1. N (P6₃/mmc, no. 194), at 1 GPa: r2SCAN+D3(BJ) strong-absorption onset (α = 10 μm⁻¹) 7.943 eV, R(589 nm) 3.514 %, refractive index at 589 nm 1.461, imaginary part of the refractive index at 589 nm 0.000, refractive index at 193 nm 1.617, imaginary part of the refractive index at 193 nm 0.000 [experimental value: N2 (solid) at ambient pressure: refractive index 1.22 (at 488 nm, 60 K)]
2. C₈H₆I₄ (P-1, no. 2), at 4.5 GPa: r2SCAN+D3(BJ) lowest q = 0 optical phonon frequency ν_opt (minus sign if imaginary) 37.33 cm^-1
3. ordered Ta₀.₅Nb₀.₅W₃ (Amm2, no. 38): PET-OMAD-S (machine-learned potential) atomic volume 16.1 Å³ per atom
4. EuMgBi2 (I4/mmm): HISS largest single-site spin moment (m_max) 7.015 μB
5. CdSnSSe (Pm, no. 6), on the lattice of SnGeSSe: DFT (LDA) D(E) averaged from about 0.2 eV below to about 0.2 eV above EF 0.079 states/eV per atom
6. Rh₃Cr (Pmmn, no. 59): PET-OMat-S (machine-learned potential) atomic volume 13.4 Å³ per atom
7. PtCoO2 (R-3m), +1.12% shear strain between [1-100] and [0001]: HISS theoretical electronic band gap 0.00 eV [experimental value: unstrained PtCoO2 (delafossite 3R, R-3m): band gap 0 eV (metallic, no gap)]
8. NiPt₂CoMo₄ (Amm2, no. 38): MACE-MPA-0 (machine-learned potential) formation energy from the elements -0.07 eV per atom
9. Al₆Cu₃Mo (P3m1, no. 156): mBEEF D(E) averaged from about 0.2 eV below to about 0.2 eV above EF 0.344 states/eV per atom
10. AlRhNbLi (F-43m, no. 216): DFT (r2SCAN) formation energy from the elements -0.61 eV per atom
11. AlCo₃Ti₂ (Cmmm, no. 65): DFT (r2SCAN) D(E) averaged from about 0.2 eV below to about 0.2 eV above EF 0.325 states/eV per atom, spin polarisation near the Fermi level 92.56 %, largest single-site spin moment (m_max) 1.148 μB
12. Cu₄SmLaMg₂ (P-6m2, no. 187): DFT (LDA) D(E) averaged from about 0.2 eV below to about 0.2 eV above EF 2.108 states/eV per atom, spin polarisation near the Fermi level 73.27 %, largest single-site spin moment (m_max) 5.541 μB
13. C₂H₉N₁₁O₈ (C2/c, no. 15), at 2 GPa: rVV10 atomic volume 8.6 Å³ per atom [experimental value: C2H9N11O8 (C2/c) at ambient pressure: volume 9.46 Å³/atom (293 K, diffraction)]
14. HRhS₂ (Pmn2₁, no. 31), +0.8% biaxial strain in the (010) plane: r2SCAN+rVV10 strain-induced change in total energy 1.100 meV atom⁻¹, mean in-plane stress σ∥ (positive = tensile) 1.445 GPa
15. ScGaIn₄Sb₆ (Pmm2, no. 25): DFT (r2SCAN) electron effective mass m* 0.07 m_0
16. WNbS₅ (P2₁/m, no. 11), on the lattice of NbWSe5: DFT (LDA) D(E) averaged from about 0.4 eV below to about 0.4 eV above EF 0.191 states/eV per atom